Simulation summary

Q: What does DSH give for Cu2ZnSiS4 in Pmn21 (at 5 GPa)?
A: The computed minimum direct energy gap is 3.450 eV.
As measured, Cu2ZnSiS4 (wurtz-stannite, Pmn21) at ambient pressure has a smallest direct gap of 3.32 eV (300 K).

Task: estimate the HSE06 hybrid DFT result for famatinite Ga₃InAs₄ (at 6 GPa).
Answer: computed minimum direct energy gap 1.502 eV
As measured, In0.25Ga0.75As (alloy, F-43m) has a band gap of 1.18 eV (film, strained on GaAs, optical measurement).

Task: estimate the DFT (PBEsol) result for beta-NaS in P63/mmc (+3% biaxial strain in the (0001) plane, other dimensions held).
Answer: computed minimum direct energy gap 1.302 eV

Task: estimate the rev-vdW-DF2 result for AlTe in R-3m (started as R-3m).
Answer: computed minimum direct energy gap 1.357 eV

Task: estimate the HSE06 hybrid DFT result for Hg₂CuBS₄ in I4̄.
Answer: computed minimum direct energy gap 1.333 eV and hole effective mass (harmonic mean over directions) 0.355 mₑ

Q: What does r2SCAN0 give for Zn₃Hg₂Cd₃S₈ in P3m1 (-3% biaxial strain in the (0001) plane)?
A: The computed minimum direct energy gap is 2.416 eV.

Q: What does LMBJ give for GeSi3 in I-42d (+1.5% uniaxial strain along [100])?
A: The computed minimum direct energy gap is 1.183 eV.

Task: estimate the B1WC result for Ta₂MgS₆ in C2/m.
Answer: computed minimum direct energy gap 2.438 eV

Task: estimate the HSE06 hybrid DFT result for GaCdSbSe in R3m.
Answer: computed minimum direct energy gap 0.869 eV and hole effective mass (harmonic mean over directions) 0.120 mₑ

Task: estimate the DFT-LDA result for Pb₃BaSe₄ in Cmmm.
Answer: computed minimum direct energy gap 0.614 eV

Task: estimate the HSE06 hybrid DFT result for LiNbO3-type magnesium titanium trioxide in R3c (-0.5% uniaxial strain along [0001]).
Answer: computed minimum direct energy gap 5.249 eV
When unstrained MgTiO3 (geikielite, R-3) is measured, the band gap is 3.7 eV.

Q: What does DFT-LDA give for RbHgScF6 in P312 (+1.2% uniaxial strain along [11-20])?
A: The computed minimum direct energy gap is 3.352 eV.

Task: estimate the OFR2 result for Zn₃CdS₄ in R3m (at 6 GPa).
Answer: computed minimum direct energy gap 1.866 eV
Experimentally, Cd0.25Zn0.75S (alloy, P63mc) has a band gap of 3.2 eV (film, optical absorption).

Q: What does DD-r2SCANH give for HgMgSe₂ in I4̄2d (-1% uniaxial strain along [001])?
A: The computed minimum direct energy gap is 1.986 eV.

Q: What does revTPSS give for Cd3S2Se in P-4m2?
A: The computed minimum direct energy gap is 0.975 eV.

Q: What does HSE06 hybrid DFT give for In₂LiSbTe₂ in I4̄m2 (+0.75% biaxial strain in the (110) plane)?
A: The computed minimum direct energy gap is 1.076 eV, the strain energy per atom is 0.462 meV per atom and the half-trace of the in-plane stress tensor (compression negative) is 0.291 GPa.

Task: estimate the r2SCAN+D4 result for Li4AgCl5 in R3m (-2% uniaxial strain along [1-100]).
Answer: computed minimum direct energy gap 3.212 eV

Task: estimate the N12-SX result for WMoS4 in P-6m2.
Answer: computed minimum direct energy gap 1.960 eV
Experimentally, Mo0.5W0.5S2 (alloy, P63/mmc) has a smallest direct gap of 1.86 eV (300 K, A exciton transition energy, exciton binding not added).

Task: estimate the r2SCAN+D3(BJ) result for diarsenic triselenide (As₂Se₃) in P3̄m1.
Answer: computed minimum direct energy gap 0.675 eV
Experimentally, As2Se3 (phase not stated) has a smallest direct gap of 2.2 eV (single crystal, optical absorption and photoconduction).

Q: What does r2SCAN meta-GGA give for La6MoO12 in R-3 (at 6 GPa)?
A: The computed minimum direct energy gap is 2.749 eV.

Task: estimate the rVV10 result for seleninyl difluoride (SeOF₂) in P1 (at 2 GPa).
Answer: computed minimum direct energy gap 3.838 eV

Q: What does B1WC give for Zr₃S₂Se₄ in R3 (at 1 GPa)?
A: The computed minimum direct energy gap is 1.938 eV.

Q: What does DD-r2SCANH+SOC give for Rb2KAu3Sb2 in R-3m (at 2 GPa)?
A: The computed minimum direct energy gap is 1.716 eV.

Task: estimate the BLYP result for lithium tetrathiophosphate (Li₃PS₄) in P4̄3m.
Answer: computed minimum direct energy gap 1.360 eV

Q: What does HISS give for CdSrF₄ in I4₁/a (on the lattice of SrZnF4)?
A: The computed minimum direct energy gap is 7.694 eV.

Q: What does HSE06 hybrid DFT give for IrZrLiSi in F4̄3m?
A: The computed minimum direct energy gap is 2.805 eV, the hole effective mass (harmonic mean over directions) is 0.607 mₑ, the Voigt–Reuss–Hill shear modulus is 86.76 GPa, the polycrystalline Young's modulus (Hill) is 223.7 GPa, the second-order elastic constant C11 is 259.8 GPa and the second-order elastic constant C12 is 135.3 GPa.

Task: estimate the DD-RSH-CAM result for PbAg₂Cl₄ in C2/m.
Answer: computed minimum direct energy gap 5.298 eV

Q: What does HSE06 hybrid DFT give for B3As2Sb in P3m1 (-2.25% biaxial strain in the (10-10) plane, other dimensions held)?
A: The computed minimum direct energy gap is 2.276 eV.

Q: What does HSE06 hybrid DFT give for Mg₃Sr₂O₅ in Immm?
A: The computed minimum direct energy gap is 3.341 eV.

Q: What does TASK give for Mg₂CaSe₃ in P3̄m1?
A: The computed minimum direct energy gap is 4.533 eV.

Task: estimate the DD-RSH-CAM result for 3R-WS2 in R3m.
Answer: computed minimum direct energy gap 2.368 eV
In experiments on WS2 (R3m), the smallest direct gap is 2.06 eV (3R, 77 K, A exciton transition energy, exciton binding not added).

Task: estimate the HSEsol result for strontium orthogermanate (Sr₂GeO₄) in I4/mmm (+1% biaxial strain in the (001) plane).
Answer: computed minimum direct energy gap 4.777 eV